DFT results

crystal	space group	case	method	remark	result	measured
gamma-MoC(11-20) slab	-	4.4 Å thick	PBEsol	doubtful: it includes the strain energy of another functional's geometry	surface energy 3.83 J/m²	-
Nb2AlC MAX phase	#194	V(Al)^{0} center, 32-atom cell, μi = μi(pure element)	PBE	doubtful	defect formation energy 3.21 eV	-
chalcopyrite CdGeAs2	I-42d	(110) surface, 4.2 Å film	PBE	-	computed band gap 1.01 eV	bulk CdGeAs2 (I-42d): band gap = 0.57 eV
scheelite-type CaMoO4(001) slab	-	8.7 Å thick	PBEsol	doubtful: it includes the strain energy of another functional's geometry	surface energy 0.49 J/m²	-
ordered Ge0.75Si0.25	#156	Ge(i)^{0} center, 32-atom supercell, Ge-rich conditions	PBEsol	doubtful: the cell, or its vacuum, may be too small for this result	defect formation energy 2.51 eV	-
Si4CGe3	Amm2	Sb substituting for Ge (site 2 of 2), 1 in 12	PET-MAD-S 1.6 (machine-learned potential)	-	substitution energy 0.97 eV	-
VSiC2	#160	-	PET-OMat-S (machine-learned potential)	-	elastic constant C44 51.86 GPa	-
ordered W0.5Mo0.5N(11-20) slab	#187	7.1 Å thick	PBEsol	-	surface energy 2.26 J/m²	-
B1 InN(001) slab	-	7.1 Å thick	LDA	doubtful: it includes the strain energy of another functional's geometry	surface energy 1.13 J/m²	-
hcp Al(11-20) slab	-	10.0 Å thick	EAM (force field)	-	surface energy 0.98 J/m²	Al (Fm-3m): mean surface energy = 1.14 J/m² (in ultra high vacuum or helium)
Ge2SiC	#115	Al(Ge) center, site fraction 1/16	r2SCAN	-	lattice constant a 3.544 Å; lattice constant c 5.207 Å; mean distance from the doped site to its 4 nearest neighbours 2.231 Å; change in volume per atom -0.349 %	-
Si2GeC	#115	-	PET-OMat-S (machine-learned potential)	-	bulk modulus 114 GPa	-